Q: What does PET-MAD-S 1.6 (machine-learned potential) give for SnGeO4 [Pnc2]?
A: The volume is 10.5 A^3/atom.

Task: estimate the DFT (r2SCAN) result for Mg2Zn2CdS2Te3 [Cm].
Answer: reciprocal of the direction-averaged inverse hole effective mass 0.474 m_e, maximum zone-centre vibrational frequency of the computational cell 345.0 cm^-1 and excess enthalpy over a mechanical mixture of Imm2 Mg2Cd3S2Te3 and Imm2 Mg2Zn3S2Te3 -1.003 meV atom⁻¹

Q: What does DFT (LDA) give for MgGeN2 [R3m] (+3% biaxial strain in the (10-10) plane, other dimensions held) (remark: doubtful: the gap is so narrow that the bands may be crossed or inverted)?
A: The calculated energy gap is 0.04 eV.
Measurements on MgGeN2 (Pna21) find a band gap of 4.28 eV (film, optical transmittance).

Task: estimate the DFT (PBEsol) result for Ga2Al2P3Sb [C2].
Answer: volume 22.2 A^3/atom

Task: estimate the hybrid DFT (HSE06) result for AgGaGeO4 [I-4].
Answer: calculated energy gap 2.92 eV

Q: What does PET-OMat-S (machine-learned potential) give for B2 NiMn [Pm-3m] (uniaxial strain ∥ [110]: -1.6%)?
A: The volume is 12.3 A^3/atom.
Experimentally, unstrained NiMn (Pm-3m) has a volume of 13.23 Å³/atom (diffraction).

Q: What does OFR2 give for Zr4BiAs3Se4 [Cm] (remark: doubtful: it includes the strain energy of another functional's geometry)?
A: The excess enthalpy over a mechanical mixture of Immm ZrAsSe and Immm ZrBiSe is 7.398 meV atom⁻¹.

Task: estimate the DFT (PBEsol) result for Pd9InSb2 [P-3m1].
Answer: DOS within ~0.4 eV of EF 0.379 states/eV per atom